First-principles data

BaRuO2N (P4/mmm, No. 123)
functional: r²SCAN+rVV10
enthalpy of formation: -1.43 eV per atom

FeHPO4 (P21, No. 4)
functional: r²SCAN+U+rVV10
enthalpy of formation: -1.94 eV per atom

FeTiO3 (iron(II) titanate) (P1, No. 1)
functional: r²SCAN+U
V/N: 10.6 Å³ per atom
experiment: FeTiO3 (R-3): volume 10.53 Å³/atom (diffraction)

WIr3 (Pm-3m, No. 221)
functional: r2SCAN
B_0: 377 GPa

MgAl2H8 (magnesium aluminum hydride) (P2, No. 3)
functional: HSE06
calculated E_gap: 4.70 eV

Sr2LuTaO6 (C2/m, No. 12)
functional: r2SCAN
ρ_calc: 7.52 g/cm^3
E_compound − E_competing phases: 6 meV per atom
cohesive energy of the solid: 6.74 eV per atom

Ca2MgSb2 (P4/mbm, No. 127), NSP calculation
functional: r2SCAN
enthalpy of formation: -0.83 eV per atom

Mn3PdO8 (R-3m, No. 166)
functional: r²SCAN+U+rVV10
remark: the magnetic order is undecided
largest site-resolved magnetic moment: 2.72 μ_B
spontaneous magnetization: 0.82 T
energy advantage of parallel spin alignment over the best alternative arrangement: 0.0 meV per magnetic atom

FeMoO4 (I-4m2)
functional: r²SCAN+U
calculated E_gap: 1.90 eV

La2GaGe2 (Cmcm, No. 63)
functional: r2SCAN
ρ_calc: 6.55 g/cm^3
E_compound − E_competing phases: 9 meV per atom
cohesive energy of the solid: 4.57 eV per atom
electronic DOS g(E_F): 0.36 per eV per atom

RbPt2S3 (R-3m, No. 166)
functional: PBE
enthalpy of formation: -0.70 eV per atom

Ce2Au2ZnGe (Pmc21, No. 26)
functional: PBEsol
energy to promote an f electron to empty band states (Hubbard-I limit): 1.8 eV